## cobalt(II) fluoride, nanosheet
r²SCAN results
electron affinity: 4.78 eV

## trigonal Te (P3221), -4.5% uniaxial strain along [1-100]
PBE+D3(BJ) results
remark: doubtful: the gap is so narrow that the bands may be crossed or inverted
computed smallest direct gap: 0.031 eV
experimental value: unstrained Te (P3121): band gap 0.34 eV (crystalline Te)

## tetragonal IrAl₂ (P4/mmm, no. 123), +2% biaxial strain in the (001) plane
r²SCAN results
density of states within about 0.2 eV of the Fermi level: 0.273 states/eV per atom
mean Fermi velocity: 9.457 10⁵ m/s

## hexagonal NiAgIn (P6₃/mmc, no. 194)
PET-OMat-S (machine-learned potential) results
lowest optical phonon at the zone centre (negative if imaginary): -60.38 cm⁻¹

## Ga2AlN3 (Immm), +0.5% uniaxial strain along [001]
HSE06@PBE results
computed band gap: 2.50 eV
experimental value: Ga2AlN3 (alloy, P63mc): band gap 4.09 eV (film, photoluminescence peak)

## rhombohedral NaLiAs₂F₁₂ (R3̄m, no. 166), at 4.5 GPa
PET-MAD-S 1.6 (machine-learned potential) results
volume: 13.1 Å³/atom

## TaNbO5 (P2/m), -1% biaxial strain in the (010) plane
PBEsol results
remark: doubtful
mean electron effective mass: 0.62 m_e

## rhombohedral chromium(III) selenide (R3̄, no. 148)
PBEsol results
computed band gap: 0.00 eV

## ThCr2Si2-type PrCo₂Si₂, -1.6% biaxial strain in the (001) plane
PBE results
remark: doubtful: the cells may be in different spin or electronic states, so their differences needn't come from the stated change
volume: 15.0 Å³/atom

## HfNb5N6 (P-6m2), on the lattice of HfZr5N6
PBEsol results
mean distance to the nearest neighbour: 2.263 Å
mean distance from the Nb site to its 6 nearest neighbours: 2.265 Å

## rhombohedral CdZn₂Sc₂O₆ (R3m, no. 160)
PBEsol results
hole mass (harmonic mean over directions): 1.042 m_e

## trigonal MgZnSSe (P3m1, no. 156)
LDA results
formation energy: -1.05 eV/atom

## ZrSi2C2Sn (P3m1)
PBEsol results
volume: 15.5 Å³/atom

## orthorhombic BaPdS₂ (Imma, no. 74)
PBE+rVV10L results
computed smallest direct gap: 0.582 eV

## trigonal LiCaGaAs₂ (P3m1, no. 156), -3.6% biaxial strain in the (0001) plane, other dimensions held
PBEsol results
lowest optical phonon at the zone centre (negative if imaginary): 88.37 cm⁻¹

## rock-salt YN (Fm-3m)
PBEsol results
lattice constant a: 4.848 Å
density: 5.998 g/cm³
mean distance to the nearest neighbour: 2.424 Å
experimental value: a = 4.877 Å (NaCl type, 296 K), density 5.887 g/cm³ (X-ray)